FeTa (space group Pm-3m) | PET-OMat-S (machine-learned potential) | G_VRH: 59.69 GPa | Hill Young's modulus E_H: 163.4 GPa | ΔH_mix from the Im-3m end members Ta and Fe: -159.7 meV atom⁻¹ | Poisson's ratio ν_H in the Hill approximation: 0.369 | longitudinal acoustic velocity (polycrystalline average): 4.580 km s⁻¹ | transverse elastic wave velocity in the polycrystal: 2.089 km s⁻¹ [lab value: Ta0.5Fe0.5 (alloy, R-3m): Young's modulus = 271 GPa (nanoindentation)]
Cu2NiPt (space group C2/m) | PET-OMat-S (machine-learned potential) | G_VRH: 67.97 GPa | Hill Young's modulus E_H: 181.4 GPa | Poisson's ratio ν_H in the Hill approximation: 0.334 | longitudinal acoustic velocity (polycrystalline average): 4.661 km s⁻¹ | transverse elastic wave velocity in the polycrystal: 2.325 km s⁻¹ | Θ_D (elastic): 334.0 K
AgCl6Cs2Ga (space group P-3m1) | DFT-PBE | G_VRH: 4.07 GPa | Hill Young's modulus E_H: 10.71 GPa | C11: 19.88 GPa | C12: 6.70 GPa | C13: 1.13 GPa
GaAl4P2Sb3 (space group R3m) | SevenNet-l3i5 (machine-learned potential) | G_VRH: 25.17 GPa | Hill Young's modulus E_H: 65.54 GPa | C11: 89.87 GPa | C12: 36.16 GPa | C13: 35.89 GPa | C33: 101.2 GPa
Mo2Nb3Ta (space group P-3m1) | PET-OMat-S (machine-learned potential) | G_VRH: 30.84 GPa | Hill Young's modulus E_H: 87.98 GPa | largest normal-mode wavenumber at the simulation cell's Brillouin-zone center: 231.6 1/cm | energy of mixing ΔE_mix (reference states: TaNb and NbMo, both in space group Pm-3m): 8.082 meV atom⁻¹ | Poisson's ratio ν_H in the Hill approximation: 0.426 | longitudinal acoustic velocity (polycrystalline average): 4.803 km s⁻¹
BInP2 (space group P3m1) | MACE-MPA-0 (machine-learned potential) | G_VRH: 23.44 GPa | Hill Young's modulus E_H: 63.29 GPa | C11: 84.00 GPa | C12: 40.84 GPa | C13: 69.58 GPa | C33: 181.8 GPa
BrC2Y3 (space group P-3m1) | PET-OMat-S (machine-learned potential) | G_VRH: 47.98 GPa | Hill Young's modulus E_H: 118.9 GPa | C11: 168.1 GPa | C12: 44.81 GPa | C13: 34.16 GPa | C33: 128.5 GPa
Co2MnP2W (space group Pmn21) | MACE-MPA-0 (machine-learned potential) | G_VRH: 100.8 GPa | Hill Young's modulus E_H: 252.7 GPa | largest normal-mode wavenumber at the simulation cell's Brillouin-zone center: 412.1 1/cm | energy of mixing ΔE_mix (reference states: CoWP and CoMnP, both in space group Pnma): 22.60 meV atom⁻¹
Cl3FNa4 (space group Pm-3m) | DFT-PBE | G_VRH: 15.91 GPa | Hill Young's modulus E_H: 39.72 GPa | Poisson's ratio ν_H in the Hill approximation: 0.248 | longitudinal acoustic velocity (polycrystalline average): 4.704 km s⁻¹ | transverse elastic wave velocity in the polycrystal: 2.721 km s⁻¹ | Θ_D (elastic): 326.0 K
Ge7Si6Sn (space group C2) | PET-OMat-S (machine-learned potential) | G_VRH: 48.78 GPa | Hill Young's modulus E_H: 117.9 GPa
Cr3MoFeCoB4 (space group Pm) | SevenNet-l3i5 (machine-learned potential) | G_VRH: 127.9 GPa | Hill Young's modulus E_H: 334.7 GPa | largest normal-mode wavenumber at the simulation cell's Brillouin-zone center: 675.5 1/cm | energy of mixing ΔE_mix (reference states: Mo4FeCoB4 and Cr4FeCoB4, both in space group P4/m): 22.93 meV atom⁻¹ | Poisson's ratio ν_H in the Hill approximation: 0.309 | longitudinal acoustic velocity (polycrystalline average): 7.945 km s⁻¹
Al2As2In2PSb (space group Amm2) | PET-OMAD-S (machine-learned potential) | G_VRH: 27.81 GPa | Hill Young's modulus E_H: 71.98 GPa | largest normal-mode wavenumber at the simulation cell's Brillouin-zone center: 351.3 1/cm | energy of mixing ΔE_mix (reference states: In2Al2P3Sb and In2Al2As3Sb, both in space group Amm2): 5.370 meV atom⁻¹ | Poisson's ratio ν_H in the Hill approximation: 0.294 | hardness (Vickers, empirical estimate): 4.200 GPa
C2Ge4PbSi5 (space group Cm) | PET-MAD-S 1.6 (machine-learned potential) | G_VRH: 55.13 GPa | Hill Young's modulus E_H: 137.8 GPa | largest normal-mode wavenumber at the simulation cell's Brillouin-zone center: 728.5 1/cm | energy of mixing ΔE_mix (reference states: PbSi5Ge6 and PbSi5C6, both in space group Cm): 237.7 meV atom⁻¹ | Poisson's ratio ν_H in the Hill approximation: 0.250 | longitudinal acoustic velocity (polycrystalline average): 5.803 km s⁻¹
Cd4HgTe5 (space group I-4) | Stillinger-Weber (force field) | G_VRH: 18.73 GPa | Hill Young's modulus E_H: 49.00 GPa | C11: 64.64 GPa | C12: 30.14 GPa | C13: 32.90 GPa | C33: 61.87 GPa
I4PbSn (space group P2/m) | PET-OMat-S+D3(BJ) (machine-learned potential) | G_VRH: 6.31 GPa | Hill Young's modulus E_H: 16.29 GPa
S8SnTiZr2 (space group C2/m) | PET-OMat-S (machine-learned potential) | G_VRH: 25.08 GPa | Hill Young's modulus E_H: 62.30 GPa | largest normal-mode wavenumber at the simulation cell's Brillouin-zone center: 323.5 1/cm | energy of mixing ΔE_mix (reference states: TiSn3S8 and TiZr3S8, both in space group R-3m): 32.97 meV atom⁻¹
Bi2CsF8Rb (space group P2/m) | DFT-PBEsol | G_VRH: 20.46 GPa | Hill Young's modulus E_H: 53.68 GPa | largest normal-mode wavenumber at the simulation cell's Brillouin-zone center: 421.5 1/cm
CoCuN4Sr4 (space group C2/m) | MACE-MPA-0 (machine-learned potential) | G_VRH: 29.39 GPa | Hill Young's modulus E_H: 76.17 GPa | Poisson's ratio ν_H in the Hill approximation: 0.296 | longitudinal acoustic velocity (polycrystalline average): 4.583 km s⁻¹ | transverse elastic wave velocity in the polycrystal: 2.468 km s⁻¹ | Θ_D (elastic): 311.8 K
Cs4Na3LiSi2O8 (space group P1) | MACE-MPA-0 (machine-learned potential) | G_VRH: 10.35 GPa | Hill Young's modulus E_H: 27.75 GPa | largest normal-mode wavenumber at the simulation cell's Brillouin-zone center: 891.0 1/cm | Poisson's ratio ν_H in the Hill approximation: 0.340 | longitudinal acoustic velocity (polycrystalline average): 3.295 km s⁻¹ | transverse elastic wave velocity in the polycrystal: 1.622 km s⁻¹
TaNbP2 (space group Pc) | DFT-PBEsol (remark: doubtful) | G_VRH: 117.4 GPa | Hill Young's modulus E_H: 297.1 GPa | Poisson's ratio ν_H in the Hill approximation: 0.265 | longitudinal acoustic velocity (polycrystalline average): 6.396 km s⁻¹ | transverse elastic wave velocity in the polycrystal: 3.615 km s⁻¹ | Θ_D (elastic): 479.9 K
GdScSi2 (space group Amm2) | PET-OMat-S (machine-learned potential) | G_VRH: 54.83 GPa | Hill Young's modulus E_H: 136.1 GPa | Poisson's ratio ν_H in the Hill approximation: 0.241 | longitudinal acoustic velocity (polycrystalline average): 5.529 km s⁻¹ | transverse elastic wave velocity in the polycrystal: 3.230 km s⁻¹ | Θ_D (elastic): 390.2 K
Pt4S7Se (space group P3m1) | PET-OMat-S+D3(BJ) (machine-learned potential) | G_VRH: 46.15 GPa | Hill Young's modulus E_H: 111.2 GPa | C11: 206.5 GPa | C12: 56.09 GPa | C13: 31.10 GPa | C33: 51.11 GPa
CoSnO3 (space group R32) | SevenNet-l3i5 (machine-learned potential) | G_VRH: 44.45 GPa | Hill Young's modulus E_H: 121.0 GPa | C11: 219.4 GPa | C12: 129.6 GPa | C13: 105.7 GPa | C33: 198.1 GPa
HfS4Se4Sn3 (space group Pm) | PET-OMat-S+D3(BJ) (machine-learned potential) | G_VRH: 18.23 GPa | Hill Young's modulus E_H: 46.11 GPa | Poisson's ratio ν_H in the Hill approximation: 0.265
Cl2P2TiZr (space group Pm) | MACE-MPA-0+D3(BJ) (machine-learned potential) | G_VRH: 12.29 GPa | Hill Young's modulus E_H: 31.72 GPa | Poisson's ratio ν_H in the Hill approximation: 0.290
MgS4Sc2 (space group Fd-3m) | DFT-PBEsol | G_VRH: 24.67 GPa | Hill Young's modulus E_H: 66.73 GPa | C11: 94.81 GPa | C12: 65.77 GPa | C44: 35.18 GPa
MgO6Sn2Zn (space group R3) | MACE-MPA-0 (machine-learned potential) | G_VRH: 57.75 GPa | Hill Young's modulus E_H: 153.2 GPa | C11: 269.2 GPa | C12: 125.2 GPa | C13: 84.14 GPa | C33: 215.8 GPa
InW3 (space group Fm-3m) | PET-MAD-S 1.6 (machine-learned potential) | G_VRH: 50.89 GPa | Hill Young's modulus E_H: 142.8 GPa | largest normal-mode wavenumber at the simulation cell's Brillouin-zone center: 195.7 1/cm
CeO4Sn (space group I41/amd) | SevenNet-l3i5 (machine-learned potential) | G_VRH: 30.93 GPa | Hill Young's modulus E_H: 86.03 GPa | C11: 206.9 GPa | C12: 68.01 GPa | C13: 99.21 GPa | C33: 249.1 GPa
Cd5HgS3Se2Te (space group Pm) | Stillinger-Weber (force field) | G_VRH: 30.29 GPa | Hill Young's modulus E_H: 76.91 GPa | largest normal-mode wavenumber at the simulation cell's Brillouin-zone center: 358.3 1/cm | energy of mixing ΔE_mix (reference states: Cd5HgS3Te3 and Cd5HgS3Se3, both in space group Pm): 0.565 meV atom⁻¹ | Poisson's ratio ν_H in the Hill approximation: 0.270 | longitudinal acoustic velocity (polycrystalline average): 4.060 km s⁻¹
MgO2Zn (space group P-4m2) | DFT-PBE | G_VRH: 43.89 GPa | Hill Young's modulus E_H: 117.6 GPa | energy of mixing ΔE_mix (reference states: ZnO and MgO, both in space group F-43m): -13.71 meV atom⁻¹
CHfN2Zr2 (space group Immm) | SevenNet-l3i5 (machine-learned potential) | G_VRH: 129.9 GPa | Hill Young's modulus E_H: 328.3 GPa | Poisson's ratio ν_H in the Hill approximation: 0.263 | longitudinal acoustic velocity (polycrystalline average): 6.724 km s⁻¹ | transverse elastic wave velocity in the polycrystal: 3.811 km s⁻¹ | Θ_D (elastic): 545.0 K